{"formula": "Nb₃CN₂", "sg": "P6̄m2", "case": "neutral C vacancy, 48-atom cell", "xc": "hybrid DFT (HSE06)", "DOS within ~0.4 eV of EF [states/eV per atom]": 0.300}
{"formula": "Ru₂CoNiAl₄", "sg": "P4/mmm", "case": "Pd substituting for Ru (site 1 of 2), 1 in 8", "xc": "MS-PBEl", "remark": "doubtful: it includes the strain energy of another functional's geometry", "ΔE_sub [eV]": -0.29}
{"formula": "CaBi₂O₄", "sg": "C2/m", "case": "(001) surface plane, 12.2 Å film", "xc": "vdW-DF-C09", "conduction band minimum below the vacuum level [eV]": 3.82}
{"formula": "MgIrZn₂O₆", "sg": "R3", "case": "neutral interstitial Li, 40-atom cell", "xc": "DFT (PBEsol)", "DOS within ~0.4 eV of EF [states/eV per atom]": 0.533}
{"formula": "Fe₉Al₁₅O₃₂", "sg": "C2/m", "case": "Cl substituting for O (site 11 of 12), 1 in 32", "xc": "hybrid DFT (HSE06)", "remark": "not the ground state", "total magnetic moment per cell [μB]": 36, "maximum local spin moment [μB]": 3.650}
{"formula": "orthorhombic indium(II) sulfide", "case": "Pt substituting for In, 1 in 16", "measured": "undoped InS (β, orthorhombic, Pnnm): band gap = 2.07 eV (indirect)", "xc": "hybrid DFT (HSE06)", "remark": "doubtful", "computed largest Eg near the Fermi energy [eV]": 0.465, "computed energy of the lowest unoccupied state relative to the highest occupied state [eV]": 0.000}
{"formula": "cubic BaZrO3", "sg": "Pm-3m", "measured": "band gap = 5.0 eV (perovskite, powder, optical spectroscopy)", "xc": "DFT (r2SCAN)", "computed largest Eg near the Fermi energy [eV]": 3.754, "computed energy of the lowest unoccupied state relative to the highest occupied state [eV]": 3.754}
{"formula": "SrCdSbBr", "sg": "R3̄m", "case": "As substituting for Sb, 1 in 8", "xc": "PET-OMat-S+D3(BJ) (machine-learned potential)", "ΔE_sub [eV]": -0.20}
{"formula": "FeCoGe₄", "sg": "Cmmm", "xc": "DFT (r2SCAN)", "lattice constant a [Å]": 8.117, "unit-cell parameter b [Å]": 8.136, "unit-cell parameter c [Å]": 3.012, "density [g cm⁻³]": 6.766, "average nearest-neighbor distance [Å]": 2.295, "avg. distance from Co to its 6 NNs [Å]": 2.319}
{"formula": "SrMgPd5P2", "sg": "P4/mmm", "case": "As substituting for P, 1 in 8", "xc": "AM05", "DOS within ~0.4 eV of EF [states/eV per atom]": 0.344}
{"formula": "Nb2Ru3Ni3Al4", "sg": "P1", "xc": "hybrid DFT (HSE06)", "DOS within ~0.4 eV of EF [states/eV per atom]": 0.336}
{"formula": "TaCo6Ge6", "sg": "P6/mmm", "case": "(10-11) surface, 11.2 Å film", "xc": "DFT (r2SCAN)", "DOS within ~0.2 eV of EF [states/eV per atom]": 0.575}
{"formula": "La₄AgIn", "sg": "P4/mmm", "case": "(110) surface plane, 5.5 Å film", "xc": "DFT (PBEsol)", "DOS within ~0.2 eV of EF [states/eV per atom]": 1.159}
{"formula": "SrRh₆Sb₃As", "sg": "P6̄m2", "xc": "r²SCAN+rVV10", "DOS within ~0.4 eV of EF [states/eV per atom]": 0.445}
{"formula": "plumbous iodide", "sg": "P3m1", "case": "two-dimensional crystal, 1 layer", "measured": "PbI2 (R-3m): band gap = 2.98 eV (film, 1 layer, scanning tunnelling spectroscopy)", "xc": "HSE12", "computed bandgap [eV]": 3.54}
{"formula": "ScHfTi₂Sb₂", "sg": "I4mm", "case": "(100) surface plane, 5.9 Å film", "xc": "DFT (PBEsol)", "surface energy σ [J/m²]": 1.74}
{"formula": "AgHg₂InSeS₃", "sg": "Cm", "xc": "PET-MAD-S 1.6 (machine-learned potential)", "isotropic shear modulus μ (Hill approximation) [GPa]": 12.62, "Young's modulus (Voigt–Reuss–Hill average) [GPa]": 34.74, "highest phonon frequency at q = 0 for the cell used in the calculation [cm^-1]": 299.2, "E_mix (ref. AgHg₂InS₄ and AgHg₂InSe₄, both I4̄2m) [meV atom⁻¹]": -0.083, "VRH Poisson's ratio": 0.377, "longitudinal acoustic velocity (polycrystalline average) [km/s]": 3.168}
{"formula": "Y₂AuP₂O", "sg": "C2/m", "case": "Cl substituting for O, 1 in 6", "xc": "DFT (PBEsol)", "DOS within ~0.4 eV of EF [states/eV per atom]": 0.165}
{"formula": "CoNi₃Al₃", "sg": "Imm2", "case": "(110) surface plane, 10.5 Å film", "xc": "EAM (force field)", "surface energy σ [J/m²]": 1.33}
{"formula": "Pd₇ZnSb₂As₂", "sg": "C2/m", "case": "Ga substituting for Zn, 1 in 4", "xc": "BEEF-vdW", "DOS within ~0.4 eV of EF [states/eV per atom]": 0.422}
{"formula": "aluminium arsenide", "sg": "P4₂/mnm", "measured": "AlAs (F-43m): band gap = 2.16 eV (approximate)", "xc": "hybrid DFT (HSE06)", "computed largest Eg near the Fermi energy [eV]": 2.074, "computed energy of the lowest unoccupied state relative to the highest occupied state [eV]": 2.074}
{"formula": "Ti₃Ni₅", "sg": "Amm2", "xc": "DFT (LDA)", "DOS within ~0.4 eV of EF [states/eV per atom]": 0.901}
{"formula": "WMo2Se6", "case": "neutral Mo vacancy (site 1 of 2) in a sheet, 27-atom cell", "xc": "DFT (PBEsol)", "computed largest Eg near the Fermi energy [eV]": 0.694, "computed energy of the lowest unoccupied state relative to the highest occupied state [eV]": 0.000}
{"formula": "MgCd₆HgTe₈", "sg": "Pm", "case": "Bi substituting for Te (site 7 of 8), 1 in 16", "xc": "r²SCAN+rVV10", "remark": "doubtful: the moment doesn't fit the electron count, so bands are partly filled on this k-mesh", "total magnetic moment per cell [μB]": 0.778, "maximum local spin moment [μB]": 0.230}
{"formula": "ScHfIrCu", "sg": "F-43m", "case": "(110) surface, 11.4 Å film", "xc": "DFT (r2SCAN)", "work function [eV]": 3.89}
{"formula": "chromium tetraphosphide", "case": "(001) thin film, about 11 Å thick, with As for the outermost P", "xc": "DFT (PBEsol)", "magnetic moment [μ_B/atom]": 0.15}
{"formula": "BaMg₂S₃", "sg": "Immm", "case": "(010) surface plane, 5.2 Å film", "xc": "GAM", "conduction band minimum below the vacuum level [eV]": 2.25}
{"formula": "zinc selenogallate", "sg": "P4̄2m", "case": "Bi substituting for Se, 1 in 16", "measured": "undoped ZnGa2Se4 (phase not stated): band gap = 2.2 eV (298 K, approximate value)", "xc": "hybrid DFT (HSE06)", "computed largest Eg near the Fermi energy [eV]": 0.808, "computed energy of the lowest unoccupied state relative to the highest occupied state [eV]": 0.808, "total magnetic moment per cell [μB]": 1, "maximum local spin moment [μB]": 0.291}
{"formula": "In₅AlP₄Sb₂", "sg": "Pmm2", "case": "neutral Al-on-Sb antisite, 24-atom cell, from the pure elements", "xc": "SOGGA", "remark": "doubtful: it includes the strain energy of another functional's geometry", "energy of formation [eV]": 1.89}
{"formula": "La3YPt8", "sg": "Cm", "case": "Cu substituting for Pt (site 1 of 4), 1 in 24", "xc": "PET-OMat-S (machine-learned potential)", "ΔE_sub [eV]": 1.05}
{"formula": "LaH2Cl", "case": "neutral Cl vacancy in a sheet, 72-atom cell", "xc": "vdW-DF2", "computed largest Eg near the Fermi energy [eV]": 2.059, "computed energy of the lowest unoccupied state relative to the highest occupied state [eV]": 0.411}
{"formula": "Y₃Se₂", "sg": "R3̄c", "xc": "r²SCAN+D3(BJ)-ATM", "mean atomic volume [A^3/atom]": 27.0}